Computed values

PET-OMAD-S (machine-learned potential) gives SnSi$_{4}$C$_{5}$ (space group P3m1, no. 156) (remark: without LO-TO splitting) a highest optical phonon frequency at Γ of 897 1/cm.
GGA-PBE gives β-silicon nitride (remark: without LO-TO splitting) a highest optical phonon frequency at Γ of 1027 1/cm. Experiment gives it a highest zone-centre phonon of 1045 cm⁻¹ (beta, ceramic, 300 K, micro-Raman).
Tersoff (force field) predicts that SiGe (space group P2$_{1}$/m, no. 11) ((001) in-plane biaxial strain of +2%) (remark: without LO-TO splitting) has a highest optical phonon frequency at Γ of 500 1/cm. In the lab, Si0.5Ge0.5 (diamond-type random alloy, Fd-3m) shows a highest zone-centre phonon of 490 cm⁻¹ (film, 300 K, Raman scattering).
PET-OMat-S (machine-learned potential) gives SnNi$_{2}$LaSi (space group I4mm, no. 107) (remark: without LO-TO splitting) a highest optical phonon frequency at Γ of 327 1/cm.